DFT results

At the GFN1-xTB (tight binding) level, cubic InP [F-43m] shows a mean atomic volume of 26.7 Å^3/atom. Measurements on it find a volume of 25.41 Å³/atom (diffraction).
At the PET-OMat-S (machine-learned potential) level, TiAlAs (titanium aluminum arsenide) [Fdd2] shows a mean atomic volume of 16.0 Å^3/atom.
According to DFT-PBEsol, eta-Sn4Au [Ccce] has a mean atomic volume of 24.8 Å^3/atom. Experimentally, Sn4Au (Aea2) has a volume of 24.84 Å³/atom (diffraction).
At the Stillinger-Weber (force field) level, ZnCdSe2 [P-4m2] shows a mean atomic volume of 25.1 Å^3/atom.
At the PET-MAD-S 1.6 (machine-learned potential) level, intermetallic W5Mo [Cmmm] shows a mean atomic volume of 15.9 Å^3/atom.
According to r2SCAN+D4, zinc-blende GaSb [F-43m] has a mean atomic volume of 28.4 Å^3/atom.
According to DFT-PBEsol, In3PAsSb [Imm2] has a mean atomic volume of 29.3 Å^3/atom.
At the DFT-PBE level, hcp Li [P63/mmc] shows a mean atomic volume of 20.3 Å^3/atom. Experimentally, it has a volume of 21.34 Å³/atom (78 K, diffraction).
At the PET-MAD-S 1.6 (machine-learned potential) level, GeSi2 [P3m1] shows a mean atomic volume of 21.0 Å^3/atom.
At the DFT-PBEsol level, Th2SiGe [Pmc21] shows a mean atomic volume of 24.2 Å^3/atom.
At the DFT-PBEsol level, Sc2Zn2AlInO8 [Cm] shows a mean atomic volume of 11.8 Å^3/atom.
According to DFT-PBEsol, BeZrB (beryllium zirconium boride) [P-6m2] has a mean atomic volume of 11.5 Å^3/atom.
According to DFT (LDA), Mo2CoPtSi8 (molybdenum cobalt platinum silicide) [P2/m] has a mean atomic volume of 14.6 Å^3/atom.
At the DFT (LDA) level, alpha-SnO [P4/nmm] shows a mean atomic volume of 16.7 Å^3/atom. Experiment gives it a volume of 18.13 Å³/atom (296 K, diffraction).
According to SevenNet-0 (machine-learned potential), rocksalt CeTe has a mean atomic volume of 32.4 Å^3/atom. When it is measured, the volume is 31.95 Å³/atom (diffraction).
According to DFT-PBEsol, chalcopyrite ZnGeP2 [I-42d] has a mean atomic volume of 19.8 Å^3/atom. Experimentally, ZnGeP2 (I-42d) has a volume of 20.05 Å³/atom (diffraction).
According to MACE-MPA-0+D3(BJ) (machine-learned potential), Hg2Cd3S4Se [R3m] has a mean atomic volume of 26.3 Å^3/atom.
According to DFT-PBEsol, Cr2VAs2I2 [C2/m] has a mean atomic volume of 22.4 Å^3/atom.
At the SevenNet-l3i5 (machine-learned potential) level, CaHfO2F2 [R3m] shows a mean atomic volume of 12.5 Å^3/atom.
At the DFT-PBEsol level, α-Sn shows a mean atomic volume of 35.4 Å^3/atom. Experimentally, it has a volume of 34.19 Å³/atom (diffraction).
At the DFT (LDA) level, clausthalite (PbSe) shows a mean atomic volume of 27.0 Å^3/atom. As measured, it has a volume of 28.71 Å³/atom (diffraction).
At the MACE-MPA-0 (machine-learned potential) level, intermetallic BaSrAlGa7 [Cm] shows a mean atomic volume of 22.5 Å^3/atom.
At the DFT-PBE level, cubic AlP shows a mean atomic volume of 20.9 Å^3/atom.
According to r2SCAN+rVV10, PtAu [P-6m2] has a mean atomic volume of 16.1 Å^3/atom.